Calculated properties

Y2CuPd intermetallic (Fm-3m, No. 225) by optB88-vdW => electronic DOS in a window of about ±0.2 eV centered on the Fermi energy 0.702 states/eV per atom, Fermi-surface average of vF 5.128 10⁵ m/s
Ti3TaN (titanium tantalum nitride) (Pm-3m, No. 221) by r2SCAN+SOC => mean atomic volume 14.4 Å³/atom
Al2Ga2As3Sb (C2, No. 5), (001) in-plane biaxial strain of -3%, no out-of-plane cell relaxation by HISS => lowest Γ-point phonon frequency excluding acoustic modes (imaginary reported as negative) 80.28 cm⁻¹
IrCdRbBr4Cl2 (C2, No. 5) by ωB97X => computed energy band gap 8.38 eV
cubic inverse perovskite Sr3SiO by optPBE-vdW => mean atomic volume 25.9 Å³/atom; vs experiment: Sr3SiO (Pnma): volume 25.54 Å³/atom (diffraction)
ScAlWO6 (scandium aluminum tungsten oxide) (P-31c, No. 163) by HSE06 (remark: without LO-TO splitting) => highest phonon wavenumber at q = 0 (without LO–TO splitting) 850 cm⁻¹
HfZr2 intermetallic (P6/mmm, No. 191), biaxial ε∥ = -1%, (0001) plane by rev-vdW-DF2 => lowest Γ-point phonon frequency excluding acoustic modes (imaginary reported as negative) 84.48 cm⁻¹
Sr3Ga2SnSi (strontium gallium tin silicide) (Imm2, No. 44), shear strain of +2.25% between the [001] and [100] directions by HSE06 => lowest Γ-point phonon frequency excluding acoustic modes (imaginary reported as negative) 58.10 cm⁻¹
Li2AgBiS4 (lithium silver bismuth sulfide) (I-42m, No. 121) by HSE06 => computed lowest direct band-gap energy E_dir 1.447 eV, hole eff. mass (directional harmonic avg.) 0.707 mₑ
GaB3PAs3 (Cm, No. 8) by PET-OMat-S (machine-learned potential) => bulk modulus K 110 GPa
Ga3InTe3S (P3m1, No. 156), (0001) in-plane biaxial strain of +2%, no out-of-plane cell relaxation by MN15 => computed energy band gap 2.10 eV
Pt3ZrS3Se5 (Pm, No. 6) by r2SCAN+D3(BJ) => length of lattice vector a 6.227 angstrom, cell parameter along the b axis 3.665 angstrom, unit-cell parameter c 11.42 angstrom, density 7.439 g/cm^3, average nearest-neighbor distance 2.460 angstrom, ∠(a, c) of the conventional cell 91.45 °
BaSr3O4 (barium strontium oxide) (Cmmm, No. 65) by SCAN+rVV10 => formation energy per atom -3.01 eV/atom
RhPt3 intermetallic (P4/mmm, No. 123) by r2SCAN+D3(BJ)-ATM => formation energy per atom -0.01 eV/atom
LiNbO3-type MgSiO3, 4.5 GPa by revTPSS => mean atomic volume 8.3 Å³/atom; vs experiment: MgSiO3 (Pbca) at ambient pressure: volume 10.43 Å³/atom (diffraction)
Rh3In intermetallic (P63/mmc, No. 194) by LDA => electronic DOS in a window of about ±0.2 eV centered on the Fermi energy 0.770 states/eV per atom
Mg2HgZn5Se8 (P3m1), +1.5% uniaxial strain along [11-20] by PBEsol => mean atomic volume 24.1 Å³/atom
Na2RaSnSe4 (sodium radium tin selenide) (I-42m, No. 121) by r2SCAN+D3(BJ) => electron band mass 0.28 mₑ
FePt2Pd intermetallic (P4/mmm, No. 123) by r2SCAN-L (remark: not the ground state) => formation energy per atom -0.20 eV/atom
K2FrI2Br (Cm, No. 8) by PBEsol => mean atomic volume 44.9 Å³/atom
Hf3SSe2Te3 (P3m1), -4.5% biaxial strain in the (0001) plane by r2SCAN => electronic DOS in a window of about ±0.2 eV centered on the Fermi energy 0.223 states/eV per atom
AuRbTeSe2 (C2/c, No. 15) by r2SCAN => total (electronic + ionic) dielectric constant 8.7
Mg3STe2 (Imm2, No. 44) by PBEsol => shear sound speed (polycrystalline) 1.986 km s⁻¹, Debye temperature from elastic wave velocities 215.9 K
CoNi3Ga4Ge4 (cobalt nickel gallium germanide) (I-42m, No. 121), -2.4% axial strain in the [110] direction by r2SCAN+rVV10 => electronic DOS in a window of about ±0.4 eV centered on the Fermi energy 0.446 states/eV per atom, energy relative to the unstrained structure 4.639 meV atom⁻¹, axial stress under uniaxial loading (tensile positive) -4.168 GPa